First-principles data

monoclinic AlTaO4 [P2_1/c, no. 14] was studied in r²SCAN, where its net magnetic moment equals 0.00 μB per atom.
Within a calculation of effective masses (r2SCAN on HSE06's structure, without spin-orbit coupling), rhombohedral Pb3GeS4 [R3m, no. 160] is found to have a hole mass in the lightest direction of 0.30 mₑ, a hole mass in the heaviest direction of 0.33 mₑ, a holes' distance to the next band at their edge of 0.57 eV, an electrons' least distance to the next band, among the states near their edge of 0.37 eV, a holes' least distance to the next band, among the states near their edge of 0.52 eV and a greatest mass of either carrier in any direction in r2SCAN of 0.33 mₑ.
Within r²SCAN, Ni4Si3P9 [R3] is found to have a net magnetic moment of 0.00 μB per atom.
Within r2SCAN+rVV10, rhombohedral Na3Au3Bi2 [R-3m, no. 166] is found to have a net magnetic moment of 0.00 μB per atom.
monoclinic GaTe [C2/m, no. 12] was studied in HSE, where its calculated band gap equals 1.68 eV. Experiment gives GaTe (C2/m) a band gap of 1.66 eV (monoclinic layered, photoluminescence).
Within r²SCAN, orthorhombic KNa(NO2)2 [Fddd, no. 70] is found to have a volume of 15.4 Å³ per atom.
Within r²SCAN, orthorhombic TaO2I [Imm2, no. 44] is found to have an electronic permittivity of 5.98.
Within GGA-PBE, tetragonal Pd2Bi [I4/mmm, no. 139] is found to have a net magnetic moment of 0.00 μB per atom.
Within r²SCAN, orthorhombic Mg2Ir3Si [Cmcm, no. 63] (NSP calculation) is found to have a calculated band gap of 0.00 eV.
Li2AuP [Cmcm] was studied in r2SCAN+rVV10, where its volume equals 16.4 Å³ per atom.
β-SnF2 [P2_12_12_1, no. 19] was studied in HSE, where its calculated band gap equals 4.33 eV.
tetragonal PbCeV2O8 [I-4m2, no. 119] was studied in r²SCAN, where its net magnetic moment equals 0.00 μB per atom.
tetragonal BaPd2P4 [I4/mmm, no. 139] was studied in anisotropic Eliashberg theory in PBEsol, where its superconducting temperature by anisotropic Eliashberg theory equals 0.2 K.
Within r2SCAN with the coupling to phonons, cubic Pt7Ga [Fm-3m, no. 225] is found to have a Sommerfeld coefficient γ in r2SCAN of 36.43 mJ/(mol K²).
Within r²SCAN, rhombohedral Sr2GaNbO6 [R-3, no. 148] is found to have a net magnetic moment of 0.00 μB per atom.
Within r2SCAN+rVV10, ferroelectric LiNbO3 [R3c] is found to have a highest vibration at Γ, without the longitudinal shift of 891 cm⁻¹, a strongest Raman line between 120 and 400 cm⁻¹ of 252 cm⁻¹, a scattering efficiency of the strongest Raman line between 120 and 400 cm⁻¹ of 964.3 10⁻⁹ per cm and steradian, a scattering efficiency of all the Raman lines between 120 and 400 cm⁻¹, longitudinal ones aside of 3303.9 10⁻⁹ per cm and steradian and a share of the strongest Raman line between 120 and 400 cm⁻¹ in the spectrum's area of 18 %. As measured, LiNbO3 (R-3) has a highest zone-centre phonon of 738 cm⁻¹ (powder, Raman scattering).